Computed values

## trigonal Ba1 Bi2 Mg2 (P$\bar{3}$m1), neutral F interstitial, 30-atom simulation cell, +1.5% equibiaxial strain parallel to (0001)
DFT (PBE) results
theoretical widest band gap in the vicinity of the Fermi level: 0.424 eV
theoretical energy gap between occupied and unoccupied states: 0.000 eV

## Pb2SnTiO6 (P4mm), neutral Sn-on-Ti antisite, 40-atom cell
hybrid DFT (HSE06) results
theoretical widest band gap in the vicinity of the Fermi level: 3.677 eV
theoretical energy gap between occupied and unoccupied states: 3.677 eV

## 6H-SiC (P63mc), N substituting for C (site 3 of 3), 4.17% N
WC results
theoretical widest band gap in the vicinity of the Fermi level: 1.269 eV
theoretical energy gap between occupied and unoccupied states: 0.000 eV
lab value: undoped SiC (6H, P63mc): band gap 2.86 eV (300 K)

## orthorhombic Li1 Mg1 N1 (Imm2), -2.4% biaxial strain in the (110) plane
DFT (PBE) results
theoretical widest band gap in the vicinity of the Fermi level: 2.365 eV
theoretical energy gap between occupied and unoccupied states: 2.365 eV
lab value: unstrained Li1 Mg1 N1 (alloy, Fm-3m): band gap 3.3 eV

## cubic hafnium(IV) nitride
HSE03 results
theoretical widest band gap in the vicinity of the Fermi level: 1.701 eV
theoretical energy gap between occupied and unoccupied states: 1.701 eV
lab value: band gap 2.05 eV (soft X-ray absorption and emission spectroscopy)

## rhombohedral ordered SnS$_{1.25}$Se$_{0.75}$ (R3m), Nb dopant on a Sn site (next to 3 S and 3 Se), 1 of 8 replaced
BLYP results
remark: doubtful: the moment doesn't fit the electron count, so bands are partly filled on this k-mesh
theoretical widest band gap in the vicinity of the Fermi level: 0.259 eV
theoretical energy gap between occupied and unoccupied states: 0.000 eV
lab value: undoped SnS1.25Se0.75 (alloy, P-3m1): optical gap 1.71 eV (300 K, piezoreflectance)

## HfZrO4 (P-4m2), F substituting for O (next to 2 Hf), 6.25% F
AM05 results
theoretical widest band gap in the vicinity of the Fermi level: 3.388 eV
theoretical energy gap between occupied and unoccupied states: 0.000 eV

## Sr6GaN5 (P63/mcm)
revPBE results
theoretical widest band gap in the vicinity of the Fermi level: 0.494 eV
theoretical energy gap between occupied and unoccupied states: 0.364 eV

## diamond (carbon)
DFT (r2SCAN) results
theoretical widest band gap in the vicinity of the Fermi level: 4.384 eV
theoretical energy gap between occupied and unoccupied states: 4.384 eV
lab value: band gap 5.5 eV (diamond, 300 K)

## trigonal ordered W$_{0.5}$Mo$_{0.5}$S$_{0.5}$Se$_{1.5}$ (P3m1), Bi dopant on a S site, 1 of 4 replaced
PBE+D3(BJ) results
theoretical widest band gap in the vicinity of the Fermi level: 0.767 eV
theoretical energy gap between occupied and unoccupied states: 0.000 eV

## hexagonal lithium iodide, neutral Li self-interstitial, 36-atom simulation cell, -1.2% equibiaxial strain parallel to (0001)
r2SCAN+D3(BJ) results
theoretical widest band gap in the vicinity of the Fermi level: 3.572 eV
theoretical energy gap between occupied and unoccupied states: 1.256 eV
lab value: LiI (P63mc): optical gap 6.12 eV (film, exciton spectrum)

## tetragonal Bi1 O2 Sc1 Te1 (I4mm), Cd dopant on a Bi site, 1 of 5 replaced
DFT (PBE) results
theoretical widest band gap in the vicinity of the Fermi level: 0.565 eV
theoretical energy gap between occupied and unoccupied states: 0.000 eV